Simulation summary

NaCl-type BaTe ((001) plane strained biaxially by +1.5%) was studied in hybrid DFT (HSE06), where its computed band gap equals 2.4 eV.

CGe4Si2Sn (No. 6) was studied in MS-B86bl, where its computed band gap equals 0.0 eV.

MoNbSe3Te (No. 156) ((0001) plane strained biaxially by -3%) was studied in rev-vdW-DF2, where its computed band gap equals 0.0 eV.

ordered Rb2S0.5Se0.5 (No. 123) ((001) plane strained biaxially by -1%) was studied in DFT (LDA), where its computed band gap equals 1.6 eV.

Ba2O7Sb2 (No. 74) was studied in hybrid DFT (HSE06), where its computed band gap equals 2.9 eV.

ordered ZrAgAl0.5Ga0.5 (No. 187) was studied in DFT (LDA), where its computed band gap equals 0.0 eV.

Within GW (G0W0@HSE06), Ba2ZrSnO6 (Fm-3m) is found to have a computed band gap of 6.7 eV. As measured, BaZr0.5Sn0.5O3 (alloy, Pm-3m) has a band gap of 4.2 eV (UV-vis diffuse reflectance at room temperature).

Within DFT (r2SCAN), O5PTa (No. 129) is found to have a computed band gap of 4.4 eV.

Within MS-PBEl, Au2RhTa (No. 123) (using the TaRhNi2 cell parameters) is found to have a computed band gap of 0.0 eV.

Na2AlGaSe4 (I-42m) was studied in DFT-PBEsol, where its computed band gap equals 2.0 eV.

Within GW (G0W0@r2SCAN), ordered Cd0.2Hg0.6Zn0.2S (No. 160) (external pressure of 1.5 GPa) is found to have a computed band gap of 0.8 eV.

Within RS-DDH, AlSSi (No. 12) is found to have a computed band gap of 1.7 eV.

ordered Mg0.25Zn0.75Te (No. 215) was studied in DD-RSH-CAM, where its computed band gap equals 2.5 eV. As measured, Mg0.25Zn0.75Te (alloy, F-43m) has a band gap of 2.4 eV (UV-vis-NIR transmittance).

Within rev-vdW-DF2, BaCO3 (R3m) (-0.5% biaxial strain in the (0001) plane) is found to have a computed band gap of 4.6 eV.

InAlAsSb (Pmm2) (at 1 GPa) was studied in M06-SX, where its computed band gap equals 1.0 eV.

YNbO4 (P2/c) (on the lattice of InNbO4) was studied in GW (G0W0@r2SCAN), where its computed band gap equals 5.3 eV. When unstrained YNbO4 (monoclinic fergusonite, C2/c) is measured, the band gap is 4.55 eV (powder, UV-vis diffuse reflectance).

Within r2SCAN+SOC, ordered In0.2Ga0.8As (No. 160) is found to have a computed band gap of 0.3 eV. As measured, In0.2Ga0.8As (alloy, F-43m) has a band gap of 1.13 eV (film, 300 K, direct, epitaxial single crystal on (100) GaAs, n = 1e17 to 1e18 cm-3, electroreflectance).

Within HISS, Cu2GeTe3 (No. 44) (-2.25% uniaxial deformation along [001]) is found to have a computed band gap of 0.0 eV.

Ge6S2SeTe3 (No. 8) was studied in DFT (LDA), where its computed band gap equals 0.4 eV.

Within hybrid DFT (HSE06), ordered SrBa0.5Ca0.5MgPAs (No. 8) is found to have a computed band gap of 1.8 eV.

Within SCAN+rVV10, LaYAgZn (P4mm) (remark: doubtful: the cell isn't fully relaxed) is found to have a computed band gap of 0.0 eV.

Within DFT-PBEsol, Ni2SiSr (No. 59) is found to have a computed band gap of 0.0 eV.

Within r2SCAN+rVV10, Ca2RhPt3 (R-3m) (+2.25% shear strain between [1-100] and [0001]) is found to have a computed band gap of 0.0 eV.

Within DFT-PBEsol, AsH4P3Ra4 (No. 160) is found to have a computed band gap of 0.8 eV.

Within HSE03+SOC, Ba4CuZn (P4/mmm) (on the lattice of Ba4AgZn) is found to have a computed band gap of 0.0 eV.

Within hybrid DFT (HSE06), Cd2HgSSe2 (No. 8) is found to have a computed band gap of 1.0 eV.

AgMg2Ni (No. 123) was studied in HSE12s, where its computed band gap equals 0.0 eV.

ZnSiN2 (I-42d) (+3% biaxial strain in the (110) plane, other dimensions held) was studied in r2SCAN0, where its computed band gap equals 5.3 eV.

Within DFT (LDA), Zr2RuN3 (P-3m1) is found to have a computed band gap of 0.0 eV.

Within hybrid DFT (HSE06), BaPdSiZn2 (No. 107) (+1.5% shear, axes [110] and [001]) is found to have a computed band gap of 0.0 eV.

Within GW (G0W0@HSE06), LaBr2I (Cmcm) is found to have a computed band gap of 4.1 eV.

Within HSEsol, HfO3Zn (No. 148) is found to have a computed band gap of 5.6 eV.